First-principles data

* BaTiO3 in Amm2, +3% uniaxial strain along [010]: DFT-PBEsol longest distance from Ti to its first shell of neighbours 2.254 Å, mean transverse strain -0.291 %
* GaInSSe, ultrathin sheet, -1% biaxial strain in its plane: DFT-PBEsol electron effective mass 0.20 m_e
* HZO in Pc, monoclinic, at 8 GPa: HSE06@PBE calculated band gap 6.08 eV
* AlGaMgO4 in Imma, orthorhombic, -2.4% uniaxial strain along [100]: PET-OMAD-S (machine-learned potential) energy relative to the unstrained cell 4.437 meV/atom, uniaxial stress, positive in tension -6.098 GPa
* VIrSi2 in Pmc21, -3% biaxial strain in the (001) plane: DFT-PBEsol density of states within about 0.2 eV of the Fermi level 0.578 states/eV per atom, energy relative to the unstrained cell 20.72 meV/atom, mean in-plane stress, positive in tension -8.053 GPa
* gallium(III) oxide in R-3c, rhombohedral, on the lattice of Al2O3: DFT-HSE06 calculated smallest direct gap 6.061 eV [observed: unstrained Ga2O3 (corundum, R-3c): smallest direct gap 5.32 eV]
* SnGe4 in R3m, rhombohedral, +2.4% biaxial strain in the (010) plane, other dimensions held: MACE-MPA-0 (machine-learned potential) energy relative to the unstrained cell 12.20 meV/atom, mean in-plane stress, positive in tension 2.958 GPa
* bismuth cobaltite in P4mm, tetragonal, at 5 GPa: DFT-PBEsol lattice constant a 3.682 Å, lattice constant c 3.978 Å, density 9.728 g/cm³, mean distance to the nearest neighbour 1.952 Å
* Hf2AlLiO6 in Pmm2, orthorhombic: PBE0@PBE calculated smallest direct gap 5.091 eV
* rock salt silicon carbide, +2.4% uniaxial strain along [111]: DFT-PBEsol volume 8.5 Å³/atom [observed: unstrained SiC (R3m): volume 10.33 Å³/atom (diffraction)]
* Cd5S2Se3 in C2/m: DFT-PBEsol (remark: doubtful) density of states within about 0.2 eV of the Fermi level 0.124 states/eV per atom
* WC-type niobium mononitride: DFT-PBE density of states within about 0.2 eV of the Fermi level 0.113 states/eV per atom, shear modulus (Hill average) 213.4 GPa, Young's modulus (Hill average) 521.8 GPa, elastic constant C11 566.1 GPa, elastic constant C12 204.0 GPa, elastic constant C13 132.2 GPa [observed: NbN (phase not stated): shear modulus 156 GPa (isotropic average); NbN (ε, hexagonal, P63/mmc): Young's modulus 480 GPa]